First-principles data

We ran HSE06@PBE on Na2SrGeS4 (space group I-42m, No. 121) (+3% uniaxial strain parallel to [001]) and found that its calculated energy band gap is 3.59 eV. As measured, unstrained Na2SrGeS4 (R3c) has a band gap of 3.8 eV (powder, optical absorption edge). We ran CHGNet 0.3.0 (machine-learned potential) on SrFe2TiO6 (space group P4/mmm, No. 123) and found that its G_VRH is 72.59 GPa, its Hill Young's modulus EH is 192.3 GPa, its C11 is 291.4 GPa, its C12 is 146.9 GPa, its C13 is 112.0 GPa and its C33 is 321.7 GPa. When TaNb5C5 (space group Cm, No. 8) is calculated with PBE, the E_form is -0.69 eV per atom. We ran r2SCAN on SiC (space group P63/mmc) and found that its mean atomic volume is 8.3 A^3/atom. In the lab, SiC (24-layer polytype, R3m) shows a volume of 10.37 Å³/atom (diffraction). We ran rev-vdW-DF2 on PbBr2 (space group Cmce, No. 64) (+1% equibiaxial strain in (001), other strain components zero) (remark: without LO-TO splitting) and found that its ω_max(Γ) is 140 cm^-1. We ran PBE on Sm3InN (space group Pm-3m, No. 221) (-0.75% uniaxial strain parallel to [001]) and found that its net magnetization is 3.44 μ_B/atom. We ran PBEsol on Ca2Y2CAs2 (space group P-6m2, No. 187) ([0001], [1-100] shear strain component = +3%) and found that its strain energy per atom is 2.072 meV/atom and its shear stress component is 0.873 GPa. We ran LAK on ordered PtS0.5Se1.5 (space group P21/m, No. 11) (remark: doubtful: it includes the strain energy of another functional's geometry) and found that its E_form is -0.42 eV per atom.